monoclinic Mg₅ZnO₆ (P2/m, No. 10)
functional: optB88-vdW
cell volume per atom: 9.7 A^3/atom

Co4N (Pm-3m), +1.5% biaxial strain in the (111) plane
functional: TASK
density of electronic states g(E) within roughly 0.2 eV on either side of the Fermi level: 0.921 states/eV per atom
spin polarisation near the Fermi level: -88.84 %
largest single-site spin moment (m_max): 2.082 Bohr magnetons
measured: Co4N (Pm-3m): ordered moment 1.75 μB (film, for Co, 17 K, polarised neutron reflectivity at 0.5 T)

monoclinic K₅AuBr₄ (C2/m, No. 12), on the lattice of K5AuCl4
functional: DFT (LDA)
computed Eg: 3.41 eV

hexagonal Zr₂PdN (P6₃/mmc, No. 194)
functional: mBEEF
heat of formation: -1.17 eV/atom

orthorhombic ordered Ga₀.₇₅Al₀.₂₅P₀.₂₅As₀.₇₅ (Amm2, No. 38), +0.75% biaxial strain in the (001) plane
functional: PBEsol+D3(BJ)
remark: without LO-TO splitting
highest optical phonon frequency at Γ: 380 cm^-1

tetragonal V₄PdZn (P4/mmm, No. 123)
functional: hybrid DFT (HSE06)
computed Eg: 0.00 eV

trigonal ordered Ga₀.₅Al₀.₅Te₀.₁₂₅Se₀.₈₇₅ (P3m1, No. 156), +2% uniaxial strain along [11-20]
functional: r2SCAN+D3(BJ)
remark: without LO-TO splitting
highest optical phonon frequency at Γ: 456 cm^-1

monoclinic ordered Mg₀.₂₅Cd₀.₇₅S (C2/m, No. 12)
functional: DFT (LDA)
computed minimum direct band gap: 0.503 eV

monoclinic ordered Cs₀.₂₅Rb₀.₂₅K₀.₅I (P2/m, No. 10)
functional: hybrid DFT (HSE06)
min. optical phonon freq. at Γ (imag. as negative): 26.12 cm^-1

Na3TeF (Pm-3m)
functional: QSGW
computed minimum direct band gap: 5.193 eV

tetragonal Ta₃Li₂ (I4/mmm, No. 139)
functional: r2SCAN+D3(BJ)
density of electronic states g(E) within roughly 0.4 eV on either side of the Fermi level: 0.664 states/eV per atom

trigonal TiSi₂C₃ (P3m1, No. 156), +0.5% biaxial strain in the (10-10) plane
functional: PET-OMAD-S+D3(BJ) (machine-learned potential)
average κL at room temperature: 118.5 W/(m·K)
in-plane (⊥ c) lattice thermal conductivity at room temperature: 149.7 W/(m·K)
phonon thermal conductivity along the c-axis at room temperature: 56.15 W/(m·K)
lattice thermal conductivity (κxx + κyy + κzz)/3 at room temperature with one isotope per element: 133.1 W/(m·K)